First-principles data

| crystal | symmetry | functional | remark | result | experimental value |
|---|---|---|---|---|---|
| orthorhombic ruthenium monophosphide | Pnma, orthorhombic | DFT-r2SCAN | - | largest atomic moment 0.25 μB; magnetisation 0.00 T; size of the spin polarisation at Fermi level 0.0 %; lead of parallel spins over the best other order -8 meV per magnetic atom | - |
| rhombohedral calcium ferrate(IV) | R-3c, rhombohedral | r2SCAN+U | - | largest atomic moment 3.48 μB; magnetisation 0.87 T; size of the spin polarisation at Fermi level 100 %; lead of parallel spins over the best other order 11 meV per magnetic atom | CaFeO3 (Pnma): ordered moment 3.5 μB (for Fe, the larger of two Fe moments, in a spiral model, at 15 K, by neutron diffraction, on a powder) |
| cubic Co2VSi | F-43m, cubic | DFT-r2SCAN | the magnetic order is undecided | largest atomic moment 1.80 μB; magnetisation 0.42 T; size of the spin polarisation at Fermi level 34 % | - |
| B19 VPt | Pmma, orthorhombic | r2SCAN+rVV10 | - | largest atomic moment 1.35 μB; magnetisation 0.00 T; size of the spin polarisation at Fermi level 0.0 %; lead of parallel spins over the best other order -104 meV per magnetic atom | - |
| tetragonal Fe2Ni5Si | P4/mmm, tetragonal | DFT-r2SCAN | - | largest atomic moment 3.05 μB; magnetisation 1.07 T; size of the spin polarisation at Fermi level 50 %; lead of parallel spins over the best other order 8 meV per magnetic atom | - |
| tetragonal Ba2FeSnO6 | I4/mmm, tetragonal | r2SCAN+U | - | largest atomic moment 3.54 μB; magnetisation 0.35 T; size of the spin polarisation at Fermi level 100 %; lead of parallel spins over the best other order 26 meV per magnetic atom | - |
| tetragonal NbCo2Ni | P4/mmm, tetragonal | DFT-r2SCAN | - | largest atomic moment 0.68 μB; magnetisation 0.22 T; size of the spin polarisation at Fermi level 78 %; lead of parallel spins over the best other order 54.4 meV per magnetic atom | - |
| PbFCl-type NpOCl | - | DFT-r2SCAN | - | largest atomic moment 3.37 μB; magnetisation 0.00 T; lead of parallel spins over the best other order -9 meV per magnetic atom | - |
| orthorhombic MnCoAl4 | F222, orthorhombic | DFT-r2SCAN | - | largest atomic moment 0.84 μB; magnetisation 0.00 T | - |
| GdPt2Sn | P63/mmc | DFT-r2SCAN | the magnetic order is undecided | largest atomic moment 7.06 μB; magnetisation 1.02 T; size of the spin polarisation at Fermi level 5 %; lead of parallel spins over the best other order 1 meV per magnetic atom | - |
| NaMoO3 | Pm-3m | r2SCAN+U | - | largest atomic moment 0.40 μB; magnetisation 0.00 T; size of the spin polarisation at Fermi level 0.0 %; lead of parallel spins over the best other order -9 meV per magnetic atom | - |
| monoclinic ThU3Re8 | Cm, monoclinic | DFT-r2SCAN | the magnetic order is undecided | largest atomic moment 1.71 μB; magnetisation 0.26 T; size of the spin polarisation at Fermi level 24 %; lead of parallel spins over the best other order 2 meV per magnetic atom | - |